Computed values

Crystal & Symmetry & Case & Functional & Remark & Result & expt. \\
\hline
SrCa2Sc4O9 & R32 & - & GGA-PBEsol & - & formation energy from the elements -3.4 eV atom⁻¹ & - \\
YNaGe2S4 & P2/m & - & SCAN+rVV10 & - & formation energy from the elements -1.1 eV atom⁻¹ & - \\
N2O & Pnma & external pressure of 2 GPa & DD-RSH-CAM & - & computed E_gap 10.7 eV & - \\
Rb2ZnHgF6 & Fm-3m & - & PET-MAD-S 1.6 (machine-learned potential) & - & formation energy from the elements -2.5 eV atom⁻¹ & - \\
Nb3VAs4Te4 & C2 & external pressure of 6 GPa & HSE & - & magnetic moment 0.2 μB per atom & - \\
Mn5Ru & P-62m & - & PET-OMat-S (machine-learned potential) & without LO-TO splitting & highest-frequency Γ mode without LO–TO splitting 272 cm⁻¹ & - \\
HfW2 & P6_3/mmc & - & BEEF-vdW & - & V/N 18 Å³/atom & HfW2 (Fd-3m): volume = 18.23 Å³/atom (diffraction) \\
TaMo2PtSe8 & P2/m & - & DFT-LDA & - & electronic density of states near the Fermi level (within about 0.4 eV) 0.616 states/eV per atom & - \\
NaLi2YP2 & P-3m1 & at the lattice parameters of NaLi2AcP2 & MACE-MPA-0 (machine-learned potential) & - & shear modulus (VRH average) 26.05 GPa; Young's modulus (Voigt–Reuss–Hill average) 55.36 GPa; C11 81.71 GPa; C12 17.96 GPa; C13 4.26 GPa; C33 19.93 GPa & - \\
ordered Hf0.5Ti0.5Fe2 & P-3m1 & - & GGA-PBEsol & - & formation energy from the elements -0.3 eV atom⁻¹ & - \\
AsS3F & Pc & at the lattice parameters of PS3F & r²SCANh & - & computed E_gap 2.5 eV & - \\
LaLuCu2O5 & Cm & +2.4% uniaxial strain along [010] & GGA-PBEsol & - & electronic density of states near the Fermi level (within about 0.2 eV) 0.289 states/eV per atom; E(ε) − E(0) 3.561 meV atom⁻¹; uniaxial tensile stress (negative in compression) 3.773 GPa & - \\
Pb2YSbO6 & Fm-3m & - & GGA-PBEsol & - & optical transition energy (median) 5.730 eV & - \\
Pu2O2S & P-3m1 & under uniaxial strain of +2.4% in the [0001] direction, other dimensions fixed & MACE-MPA-0 (machine-learned potential) & without LO-TO splitting & highest-frequency Γ mode without LO–TO splitting 343 cm⁻¹ & - \\
IrRu4Ni3 & P2/m & - & r²SCAN & - & K0 294 GPa & - \\
CaCdSn & P6_3/mmc & - & GGA-PBEsol & without LO-TO splitting & highest-frequency Γ mode without LO–TO splitting 205 cm⁻¹ & - \\
ZrVNi2Ge4 & P4mm & - & SevenNet-l3i5 (machine-learned potential) & - & C44 58.57 GPa; ν_VRH 0.307; polycrystalline longitudinal sound velocity 4.990 km s⁻¹; transverse sound velocity vt of the polycrystalline aggregate 2.635 km s⁻¹; Debye temperature from elastic wave velocities 355.9 K & - \\
PtCoAl & P63/mmc & - & r²SCAN & doubtful & shear modulus (VRH average) 85.60 GPa; Young's modulus (Voigt–Reuss–Hill average) 224.1 GPa; ΔE relative to C2/m 140.2 meV atom⁻¹; ν_VRH 0.309; polycrystalline longitudinal sound velocity 5.116 km s⁻¹; transverse sound velocity vt of the polycrystalline aggregate 2.690 km s⁻¹ & - \\
MgGa2Se4 & P-42m & - & DFT-LDA & doubtful: it includes the strain energy of another functional's geometry & formation energy from the elements -0.7 eV atom⁻¹ & - \\
wolframite-type MgWO4 & - & - & r²SCAN+rVV10 & - & V/N 11 Å³/atom & volume = 10.98 Å³/atom (diffraction) \\
NiZnC6N6 & Fm-3m & - & OFR2 & - & computed E_gap 3.2 eV & - \\
TiRh7 & Fm-3m & -1% biaxial strain in the (110) plane & GGA-PBEsol & - & V/N 13 Å³/atom & - \\
La9Rh2Sn3 & P-3m1 & - & PET-OMat-S (machine-learned potential) & - & V/N 33 Å³/atom & - \\
Pd3Zn & Cmmm & - & GGA-PBEsol & - & electronic density of states near the Fermi level (within about 0.2 eV) 0.839 states/eV per atom; avg. Fermi velocity vF 3.866 10⁵ m/s; shear modulus (VRH average) 58.92 GPa; Young's modulus (Voigt–Reuss–Hill average) 159.9 GPa; ν_VRH 0.357; polycrystalline longitudinal sound velocity 4.852 km s⁻¹ & - \\
Y2CuAl & P4/mmm & - & GGA-PBEsol & - & ρ 5.196 g/cm3; nearest-neighbor distance averaged over all atoms 3.005 Å; a 3.420 Å; c lattice constant 7.330 Å; average Cu-site bond length (8 nearest neighbors) 2.974 Å & - \\
MnFe4Pt3Ni4 & Pmmm & - & r²SCAN & - & K0 195 GPa & - \\
HgZnSeTe & Pmn2_1 & uniaxial strain ε = +1% along [100] & Stillinger-Weber (force field) & - & V/N 28 Å³/atom & - \\
Sr2GaSiP & P2_1/m & - & SOGGA11 & - & V/N 30 Å³/atom & - \\
LaMnGe & Pmmn & magnetic configuration: parallel & GGA-PBEsol & - & V/N 20 Å³/atom & - \\
InAlPAs & P3m1 & - & optB88-vdW & - & K0 62 GPa & - \\
CO2 & Pa-3 & external pressure of 2 GPa & MS2 & doubtful & hole effective mass (harmonic mean over directions) 4.095 m₀ & - \\
Ba2MgS2Br2 & I4/mmm & - & SevenNet-0 (machine-learned potential) & - & V/N 31 Å³/atom & - \\